## cubic strontium zirconium trioxide (space group Pm3̄m)
DFT-PBE results
lowest optical phonon at the zone centre (negative if imaginary): -68.50 cm⁻¹

## In₂B₄N₃P₃ (space group Amm2)
PET-OMAD-S+D3(BJ) (machine-learned potential) results
lowest optical phonon at the zone centre (negative if imaginary): -389.2 cm⁻¹

## Ge₃Si (space group P6̄m2), +1.5% strain applied along the [0001] axis
DFT (LDA) results
lowest optical phonon at the zone centre (negative if imaginary): 52.14 cm⁻¹

## MoCu₅ (space group Cm)
PET-OMat-S (machine-learned potential) results
lowest optical phonon at the zone centre (negative if imaginary): 76.27 cm⁻¹

## Cr2Te3 (space group R-3)
DFT (LDA) results
lowest optical phonon at the zone centre (negative if imaginary): 44.87 cm⁻¹

## tetragonal SrTiO3 (space group I4/mcm)
DFT (r2SCAN) results
lowest optical phonon at the zone centre (negative if imaginary): -88.02 cm⁻¹

## D019 yttrium trialuminide (space group P6₃/mmc), -1.2% equibiaxial strain in (0001)
DFT (LDA) results
lowest optical phonon at the zone centre (negative if imaginary): 136.1 cm⁻¹

## RuCoPtSi6 (space group Imm2)
PET-OMat-S (machine-learned potential) results
remark: doubtful: it relaxed to a cell whose proportions differ from the given one's by over 8%
lowest optical phonon at the zone centre (negative if imaginary): 82.91 cm⁻¹

## RbNaH₂O₂ (space group Pm)
DFT-PBE results
lowest optical phonon at the zone centre (negative if imaginary): 71.78 cm⁻¹

## nickel monoaluminide (space group P6̄m2)
DFT-PBEsol results
lowest optical phonon at the zone centre (negative if imaginary): 224.1 cm⁻¹

## diamond (carbon), -1.5% biaxial strain parallel to (001), zero out-of-plane strain
PBE+D4 results
lowest optical phonon at the zone centre (negative if imaginary): 1339 cm⁻¹
mean electronic relative permittivity: 5.789
long-wavelength refractive index (mean over directions): 2.406
birefringence (extraordinary less ordinary index): 0.035
experiment: unstrained C (Fd-3m): electronic permittivity = 5.7; unstrained C (diamond, Fd-3m): refractive index = 2.417 (visible light); unstrained C (graphite, P63/mmc): size of the birefringence = 0.5 (single crystal)

## TaNbCN (space group Pmm2), +1.2% equibiaxial strain in (010)
DFT-PBEsol results
lowest optical phonon at the zone centre (negative if imaginary): 162.9 cm⁻¹

## Zn₂SeTe (space group P3m1)
AM05 results
lowest optical phonon at the zone centre (negative if imaginary): 40.96 cm⁻¹

## Mg3Sb2 (space group P-3m1), +0.5% biaxial strain in the (11-20) plane
DFT-PBEsol results
lowest optical phonon at the zone centre (negative if imaginary): 74.51 cm⁻¹

## LiPdGa₂ (space group Fm3̄m)
PET-MAD-S 1.6 (machine-learned potential) results
lowest optical phonon at the zone centre (negative if imaginary): 135.8 cm⁻¹

## Zn2SSe (space group P3m1), -2.25% uniaxial strain along [0001]
DFT-PBEsol results
lowest optical phonon at the zone centre (negative if imaginary): 53.21 cm⁻¹
mean electronic relative permittivity: 6.583
long-wavelength refractive index (mean over directions): 2.566

## Y₃TlZnP₄ (space group P4̄3m)
DFT (r2SCAN) results
lowest optical phonon at the zone centre (negative if imaginary): 51.87 cm⁻¹
mean electronic relative permittivity: 7.721

## Cd₂SeTe (space group R3m), -2% equibiaxial strain in (0001)
PET-MAD-S 1.6+D3(BJ) (machine-learned potential) results
lowest optical phonon at the zone centre (negative if imaginary): 31.46 cm⁻¹

## barium ferroniobate (space group P4/mmm)
MACE-MPA-0 (machine-learned potential) results
lowest optical phonon at the zone centre (negative if imaginary): -112.9 cm⁻¹

## B4 magnesium monoxide, +2% equibiaxial strain in (101̄0)
rigid-ion Morse (force field) results
lowest optical phonon at the zone centre (negative if imaginary): 145.8 cm⁻¹

## rutile tin(IV) oxide, +1.5% strain applied along the [001] axis
SevenNet-0 (machine-learned potential) results
lowest optical phonon at the zone centre (negative if imaginary): 113.4 cm⁻¹

## tungsten(IV) sulfide (space group P6₃/mmc), +1.5% equibiaxial strain in (0001)
PBE+D3(BJ) results
lowest optical phonon at the zone centre (negative if imaginary): 29.30 cm⁻¹
mean electronic relative permittivity: 11.79
experiment: unstrained WS2 (3R, R3m): electronic permittivity = 19 (in the basal plane, 298 K, derived from reflectance at 0.83 um)

## Al₄SbPAs₂ (space group Pm)
DFT-PBEsol results
lowest optical phonon at the zone centre (negative if imaginary): 52.55 cm⁻¹

## CdI2-type hafnium(IV) selenide
r2SCAN+rVV10 results
lowest optical phonon at the zone centre (negative if imaginary): 106.1 cm⁻¹